GeSe2 [#164] | PBE+D3 | theoretical energy gap 0.00 eV [expt.: GeSe2 (amorphous, glass): optical gap 2.24 eV (approximate)]
NbS2, sheet, two layers, turned 180°, S over a hollow | r2SCAN+rVV10 | near-Fermi-level density of states (DOS, window half-width ≈ 0.2 eV) 0.855 states/eV per atom | bilayer binding energy 0.367 J/m2
Al4Sr [#139] | DFT-PBEsol | calculated density 2.971 g/cm^3 | average nearest-neighbor distance 2.783 Å | lattice parameter a 4.417 Å | unit cell dimension c 11.20 Å | average distance between Sr and its 16 nearest neighbours 3.474 Å [expt.: density 2.948 g/cm³ (X-ray density), a = 4.462 Å (BaAl4 type)]
MoS2, free-standing 2D crystal, bilayer, one layer rotated by 180°, S directly above Mo | rSCAN | EA 4.34 eV
TaS2, free-standing 2D crystal, untwisted bilayer, S facing a hollow of the other layer | DFT (LDA) | WF 6.20 eV
PdNi [#187], 3/3 superlattice | PET-OMat-S (machine-learned potential) | V/N 13.3 A^3/atom
FeCr [#123], 3/3 superlattice | DFT-PBEsol | magnetic moment 0.90 Bohr magnetons per atom [expt.: Fe0.5Cr0.5 (alloy, Im-3m): saturation moment per atom 0.93 μB (saturation magnetisation at 0 K)]
TaVNb2As2P2 [Pmn21], 2 + 2 superlattice | PET-OMAD-S (machine-learned potential) | formation energy -0.84 eV per atom
AlIn2NSb2 [#119] | DFT-PBEsol | lattice parameter a 4.126 Å | unit cell dimension c 17.80 Å | calculated density 5.636 g/cm^3 | average nearest-neighbor distance 2.446 Å | average distance between N and its 4 nearest neighbours 2.283 Å
ZrWN2 [P-3m1] | SevenNet-0 (machine-learned potential) | G_Hill 91.83 GPa | E_VRH 254.6 GPa | elastic constant C11 497.1 GPa | elastic constant C12 310.1 GPa | elastic constant C13 268.9 GPa | elastic constant C33 691.6 GPa
Mg2Na2SbAs [#51], 1/1 superlattice | PBEsol0 | theoretical energy gap 2.31 eV
BiSnNi2 [#164], 2/2 superlattice | DFT-PBEsol | near-Fermi-level density of states (DOS, window half-width ≈ 0.4 eV) 0.541 states/eV per atom | G_Hill 48.98 GPa | E_VRH 128.9 GPa | polycrystalline Poisson's ratio ν (Hill average) 0.316 | longitudinal sound velocity vl (polycrystalline) 4.177 km s⁻¹ | transverse elastic wave velocity in the polycrystal 2.167 km s⁻¹